Calculated properties

According to PBE, the indium gallium oxide InGa3O6 (R3) has a calculated min. direct gap of 1.975 eV. As measured, In0.5Ga1.5O3 (alloy, monoclinic beta-Ga2O3 type (dominant), C2/m) has a band gap of 4.55 eV (film).
According to HSE06@PBE, Ga2Al2PAs3 (P-4m2) (-1% biaxial strain in the (001) plane) has a calculated min. direct gap of 1.962 eV.
At the r2SCAN level, the tantalum tungsten nitride TaW2N3 (I4/mmm) shows an E_form of -0.35 eV atom⁻¹.
According to PET-OMAD-S (machine-learned potential), Ti3VSi2Ge2 (Pmmm) has a B_0 of 133 GPa.
At the PBEsol level, Sc2In3GaN6 (Cm) (+2.4% biaxial strain in the (001) plane) (remark: doubtful) shows a hole effective mass (harmonic mean over directions) of 0.797 m_0.
According to PBE, SnGeO4 (Cmmm) (-3% biaxial strain in the (010) plane) has a hole effective mass (harmonic mean over directions) of 1.406 m_0, an energy relative to the unstrained structure of 40.13 meV/atom and a mean in-plane stress (negative in compression) of -20.12 GPa.
According to PBEsol, GaBGeO (P3m1) (external pressure of 10 GPa) has an atomic volume of 12.6 Å³/atom.
According to PBEsol, GeSi2O6 (C222) (+2.4% biaxial strain parallel to (100)) has a longest Ge–X distance (X = first-shell neighbor) of 1.741 Å and a perpendicular strain ε_⊥ along the (100) normal of -2.341 %.
According to rVV10, GeZrO3 (P4mm) has a calculated min. direct gap of 2.201 eV.
At the r2SCAN level, the calcium chromium sulfide CaCr4S8 (R-3m) (opposite spins on successive (10-10) layers) shows a magnetization M of 0.01 μ_B/atom.
According to PBEsol, LiCuIn2Se4 (I-4) has a crystal density of 5.159 g cm⁻³, a mean distance to the closest neighbouring atom of 2.463 Å, a lattice constant a of 5.819 Å, a c of 11.71 Å and a mean distance between the copper site and the 4 closest atoms of 2.397 Å.
At the PBE level, a sheet of tungsten molybdenum sulfide WMoS4 (ε_biax = -0.75% in plane) shows an energy relative to the unstrained structure of 1.953 meV/atom and a mean in-plane stress (σ_xx + σ_yy)/2 (negative in compression) of -1.309 N/m.
At the GFN1-xTB (tight binding) level, TiO2 (P3221) shows a calculated E_g of 3.13 eV. Measurements on TiO2 (phase not stated) find a band gap of 3.22 eV.
At the PBE level, the cesium gallium niobium bromide Cs4GaNbBr12 (R-3m) (uniaxial [1-100] strain of +0.5%) shows an atomic volume of 39.4 Å³/atom.
According to PBEsol, the calcium cadmium fluoride CaCdF4 (P4/mmm) has an electron band mass of 0.50 m_0.
At the PBEsol level, fluorite-type nickel disilicide (remark: without LO-TO splitting) shows a top zone-centre optical mode of 330 1/cm.